LDA run on MgInAlO4 [R3m], +1.2% uniaxial strain along [0001] finished: theoretical smallest valence-to-conduction band gap at the same k-point = 2.738 eV
r²SCAN run on Pb3SSe2 [C2/m], +3.6% biaxial strain in the (001) plane finished: theoretical smallest valence-to-conduction band gap at the same k-point = 0.706 eV
GGA-PBE run on CuAgIrCo [P3m1, no. 156] finished: density = 12.50 g cm⁻³, average nearest-neighbour interatomic distance = 2.591 angstrom, cell parameter a = 2.708 angstrom, c-axis length = 8.833 angstrom, ⟨d_NN⟩ (Co site, 12-fold coordination) = 2.630 angstrom
PET-OMat-S (machine-learned potential) run on AuHf2 [I4/mmm, no. 139], (001)-plane biaxial strain: +4.5% finished: softest optical mode frequency at q = 0 (negative if unstable) = 81.71 cm⁻¹
r²SCAN run on K2Br3 [R-3c, no. 167], pressure: 6 GPa (remark: doubtful) finished: density of states within about 0.2 eV of the Fermi energy = 0.510 states/eV per atom
GGA-PBE run on ordered In0.5Ga1.5O3 [Cm, no. 8] finished: atomic volume = 11.9 Å^3/atom
PET-MAD-S 1.6 (machine-learned potential) run on Zn3SeTe2 [P-3m1, no. 164] finished: formation energy per atom = -0.33 eV atom⁻¹
MACE-MPA-0+D3(BJ) (machine-learned potential) run on Y2Sc2AlN5 [R-3m] (remark: without LO-TO splitting) finished: highest optical phonon frequency at Γ = 644 cm⁻¹
GGA-PBE run on HgCdSTe [P3m1, no. 156] finished: softest optical mode frequency at q = 0 (negative if unstable) = 21.20 cm⁻¹
GGA-PBEsol run on Cd2MgTe3 [Imm2, no. 44] finished: density = 5.154 g cm⁻³, average nearest-neighbour interatomic distance = 2.794 angstrom, cell parameter a = 4.587 angstrom, unit-cell edge length b = 13.73 angstrom, c-axis length = 6.464 angstrom, ⟨d_NN⟩ (Te site, 4-fold coordination) = 2.804 angstrom
PET-OMat-S (machine-learned potential) run on ordered Zr0.5Ti0.5O2 [Pmn2_1, no. 31], strained +2.25% in shear between [100] and [010] finished: strain energy = 0.537 meV/atom, shear stress = 0.397 GPa
LDA run on MoReTe4 [P-6m2] (remark: doubtful: the k-mesh, or the interpolation on it, may be too coarse) finished: electronic DOS g(E_F) = 0.704 states/eV per atom
GGA-PBEsol run on ordered W0.5Mo0.5Te2, two-dimensional crystal finished: E_vac − E_CBM = 3.68 eV
GGA-PBEsol run on ordered Zr0.5Ti0.5As [P3m1, no. 156], P3m1 atomic arrangement with 32% mixed pairs finished: atomic volume = 18.4 Å^3/atom
PET-OMat-S (machine-learned potential) run on STO [P6_3/mmc, no. 194] (remark: without LO-TO splitting) finished: highest optical phonon frequency at Γ = 829 cm⁻¹ [experimental value: SrTiO3 (cubic perovskite, Pm-3m): highest zone-centre phonon 546 cm⁻¹ (earlier experimental reports)]
TPSS run on ordered CrP0.5As0.5 [Pmn2_1, no. 31], +3% [010] uniaxial strain finished: density of states within about 0.2 eV of the Fermi energy = 0.819 states/eV per atom, spin polarisation in the vicinity of the Fermi level = 39.41 %, max. atomic spin moment m_s = 1.122 μ_B